We ran revPBE+D3 on perovskite RbMnF3 (Pm-3m) (remark: in its own antiferromagnetic order) and found that its net spin moment is 0.00 μ_B/atom.

When MoPt2-type VPt2 (Immm) is calculated with vdW-DF-cx, the net spin moment is 0.00 μ_B/atom.

When LuMnO3 (P63cm) is calculated with rev-vdW-DF2 (remark: in its own antiferromagnetic order), the net spin moment is 0.00 μ_B/atom.

When triclinic CuWO4 (P-1) is calculated with PBE+D3 (remark: in its own antiferromagnetic order), the net spin moment is 0.00 μ_B/atom.

When Fe3Al2Si3O12 (Ia-3d) is calculated with PBE0, the net spin moment is 0.20 μ_B/atom.

When cubic perovskite KMnF3 (Pm-3m) is calculated with RPBE (remark: in its own antiferromagnetic order), the net spin moment is 0.00 μ_B/atom.

When CeN (Fm-3m) is calculated with vdW-DF2, the net spin moment is 0.39 μ_B/atom.

We ran revTPSS on K2NiF4-type distrontium ruthenate (remark: in its own antiferromagnetic order) and found that its net spin moment is 0.00 μ_B/atom.

We ran PBE+D3 on lacunar spinel GaV4Se8 (F-43m) and found that its net spin moment is 0.38 μ_B/atom. When GaV4Se8 (rhombohedral lacunar spinel, R3m) is measured, the saturation moment per atom is 0.06462 μB (single crystal, in a saturating field, SQUID magnetometry).

When α-manganese(II) sulfate is calculated with r2SCAN+rVV10 (remark: in its own antiferromagnetic order), the net spin moment is 0.00 μ_B/atom.

We ran r2SCAN+D3 on Co3Sn2S2 (R-3m) and found that its net spin moment is 0.14 μ_B/atom. In the lab, it shows a saturation moment per atom of 0.1412 μB (single crystal, 50 K, saturation magnetisation from M-H loop).

We ran DFT-LDA on CsGdZnTe3 (Cmcm) (remark: in its own antiferromagnetic order) and found that its net spin moment is 0.00 μ_B/atom.

When monoclinic NaVSi2O6 (C2/c, no. 15) is calculated with r2SCAN+D4 (remark: in its own antiferromagnetic order), the net spin moment is 0.00 μ_B/atom.

When tetragonal Na2MnGe2Se6 (I4/mcm, no. 140) is calculated with PBE+U (remark: in its own antiferromagnetic order), the net spin moment is 0.00 μ_B/atom.

When FeB-type lanthanum monosilicide (Pnma, no. 62) is calculated with RPBE, the net spin moment is 0.00 μ_B/atom.

When orthorhombic gadolinium monosilicide (Pnma, no. 62) is calculated with GGA-PBEsol (remark: in its own antiferromagnetic order), the net spin moment is 0.00 μ_B/atom. Experimentally, it has a saturation moment per atom of 3.65 μB (single crystal, in a saturating field, 4.2 K, pulsed-field magnetization up to 40 T).

We ran vdW-DF-cx on tetragonal BaMn2Sb2 (I4/mmm, no. 139) (remark: in its own antiferromagnetic order) and found that its net spin moment is 0.00 μ_B/atom.

We ran vdW-DF3-opt2 on cubic uranium trialuminide (Pm-3m, no. 221) (remark: in its own antiferromagnetic order) and found that its net spin moment is 0.00 μ_B/atom.

When C15 HfZn2 (Fd-3m, no. 227) is calculated with PBE0, the net spin moment is 0.32 μ_B/atom.

We ran BEEF-vdW on pyrite iron(II) disulfide (Pa-3, no. 205) and found that its net spin moment is 0.00 μ_B/atom.

When hexagonal Sc5Ga3 (P6_3/mcm, no. 193) is calculated with rVV10, the net spin moment is 0.00 μ_B/atom.

When B2 YIr (Pm-3m, no. 221) is calculated with HSE (remark: in its own antiferromagnetic order), the net spin moment is 0.00 μ_B/atom.

We ran revPBE on green phase BaDy2CuO5 (remark: in its own antiferromagnetic order; 4f moments left out) and found that its net spin moment is 0.00 μ_B/atom.

We ran revPBE+D3 on cubic ZrIr (Pm-3m, no. 221) and found that its net spin moment is 0.00 μ_B/atom.

When hexagonal copper monosulfide is calculated with vdW-DF3-opt2, the net spin moment is 0.00 μ_B/atom.

When ErFeO3 (Pnma) is calculated with r2SCAN+U (remark: in its own antiferromagnetic order; 4f moments left out), the net spin moment is 0.00 μ_B/atom.

We ran r2SCAN+D3 on Heusler Co2VGa and found that its net spin moment is 0.50 μ_B/atom. Experiment gives Co2VGa (Fm-3m) a saturation moment per atom of 0.4825 μB (L2_1 cubic full Heusler, 0 K, vibrating sample magnetometry).

When theta-Fe4Al13 is calculated with r2SCAN+D4 (remark: in its own antiferromagnetic order), the net spin moment is 0.00 μ_B/atom.

We ran r²SCAN on CoTiO3 (R-3) (remark: in its own antiferromagnetic order) and found that its net spin moment is 0.00 μ_B/atom.

We ran B3LYP on MgCu2-type TmPt2 (remark: 4f moments left out) and found that its net spin moment is 0.09 μ_B/atom.

When spinel cobalt chromite (Fd-3m, no. 227) is calculated with DFT-LDA, the net spin moment is 0.00 μ_B/atom. In the lab, it shows a saturation moment per atom of 0.0257 μB (spinel, 0 K).

When C15 ZrV2 (Fd-3m, no. 227) is calculated with BLYP, the net spin moment is 0.00 μ_B/atom.